First-principles data

PET-OMAD-S (machine-learned potential) run on W3ZrGeSi7 (I4mm) finished: average volume per atom = 14.2 Å³/atom
PBE run on PtRu3 (R-3m), -1.5% [1-100] uniaxial strain finished: average volume per atom = 14.2 Å³/atom
LDA run on silicon(IV) oxide (C2) finished: average volume per atom = 16.5 Å³/atom [expt.: SiO2 (P3221): volume 12.54 Å³/atom (diffraction)]
PBE+D3(BJ) run on tungsten diphosphide (I4/mmm) finished: average volume per atom = 13.3 Å³/atom [expt.: WP2 (Cmc21): volume 14.64 Å³/atom (diffraction)]
MS2 run on sodium lanthanum titanate (I-42m), (001) biaxial strain, ε = +2.4% finished: average volume per atom = 11.9 Å³/atom
MACE-MPA-0 (machine-learned potential) run on tetragonal yttrium dicarbide, (100) biaxial strain, ε = +2% finished: average volume per atom = 14.4 Å³/atom [expt.: unstrained YC2 (I4/mmm): volume 13.95 Å³/atom (diffraction)]
PET-OMat-S (machine-learned potential) run on ordered Sn0.125Si0.875 (Amm2) finished: average volume per atom = 22.1 Å³/atom
LDA run on ZnNSe3 (C2/m) finished: average volume per atom = 18.9 Å³/atom
SevenNet-0 (machine-learned potential) run on ordered KSn0.5Ge0.5Cl3 (Pm) finished: average volume per atom = 32.9 Å³/atom
PBE run on D022 zirconium trialuminide finished: average volume per atom = 17.7 Å³/atom
SevenNet-l3i5 (machine-learned potential) run on RuCo (Pm), (001) biaxial strain, ε = +1.5% finished: average volume per atom = 12.6 Å³/atom
PET-OMAD-S (machine-learned potential) run on cubic Laves phase ZrIr2 finished: average volume per atom = 16.5 Å³/atom [expt.: volume 16.61 Å³/atom (diffraction)]
MACE-MPA-0 (machine-learned potential) run on Ba2YRuO6 (Fm-3m) finished: average volume per atom = 15.1 Å³/atom [expt.: volume 14.50 Å³/atom (diffraction)]
rigid-ion Morse (force field) run on ordered Ge0.25Si0.75O2 (P-4) (remark: doubtful) finished: average volume per atom = 17.9 Å³/atom
LDA run on Zr3Ta3C4Ge2 (P3m1) finished: average volume per atom = 16.9 Å³/atom
PBE run on SrYCo14Ni3 (R3m) finished: average volume per atom = 12.9 Å³/atom
SevenNet-l3i5 (machine-learned potential) run on defect chalcopyrite cadmium indium telluride, -0.8% [001] uniaxial strain finished: average volume per atom = 37.4 Å³/atom [expt.: unstrained CdIn2Te4 (I-4): volume 34.10 Å³/atom (diffraction)]
PBEsol run on Zr2CN (P-3m1) finished: average volume per atom = 12.3 Å³/atom
PBE run on ZrSiC2 (Cm), at 1.5 gigapascals finished: average volume per atom = 12.2 Å³/atom
PBE run on SrPbZrTiO6 (F-43m), (001) biaxial strain, ε = +2.4% finished: average volume per atom = 13.9 Å³/atom
PET-OMat-S+D3(BJ) (machine-learned potential) run on SnPtS2Se2 (Pm), at 8 gigapascals finished: average volume per atom = 18.8 Å³/atom
PBEsol run on Pb2TiSnO6 (Pmm2), (001) biaxial strain, ε = -1.2% finished: average volume per atom = 13.1 Å³/atom
PBEsol run on GaBO2Te (Cc) finished: average volume per atom = 14.9 Å³/atom
PET-OMAD-S (machine-learned potential) run on orthorhombic barium difluoride (Pnma) finished: average volume per atom = 17.6 Å³/atom [expt.: BaF2 (Fm-3m): volume 19.86 Å³/atom (diffraction)]